DFT results

| formula | symmetry | system | functional | remark | atomic volume [Å³ per atom] | experiment |
|---|---|---|---|---|---|---|
| Ba6SnO8 | Fm-3m | -1.5% biaxial strain in the (001) plane | PET-MAD-S 1.6 (machine-learned potential) | - | 20.4 | - |
| Fe3CoNi12 | P4/mmm | - | r2SCAN | - | 10.8 | - |
| SrZn2Sn2 | P2_1/m | - | OFR2 | - | 23.6 | - |
| ordered Rb1.5Na0.5AuAs | Pm | - | PET-MAD-S 1.6 (machine-learned potential) | - | 30.7 | - |
| ordered TiCo2Sn0.75Si0.25 | R-3m | - | SevenNet-l3i5 (machine-learned potential) | - | 13.6 | - |
| güggenite (MgCu2O3) | - | +1% uniaxial strain along [100] | PBEsol | - | 10.0 | unstrained MgCu2O3 (Pmmn): volume 9.94 Å³/atom (diffraction) |
| chalcopyrite CdGeP2 | I-42d | +4.5% biaxial strain in the (001) plane | CHGNet 0.3.0 (machine-learned potential) | - | 23.2 | unstrained CdGeP2 (I-42d): volume 22.15 Å³/atom (diffraction) |
| EuHg2 | P6/mmm | - | PBEsol | - | 24.9 | volume 26.42 Å³/atom (diffraction) |
| CaGe2P2 | R-3m | +1.6% biaxial strain in the (0001) plane | PET-MAD-S 1.6 (machine-learned potential) | - | 20.9 | - |
| MgIrRuFeC | Pmmm | - | PBEsol | not the ground state | 12.3 | - |
| Zn2InBi2 | I4/mmm | - | PBEsol | - | 25.2 | - |
| Ag6ZnGa | P-6m2 | at 6 GPa | PBEsol | - | 15.4 | - |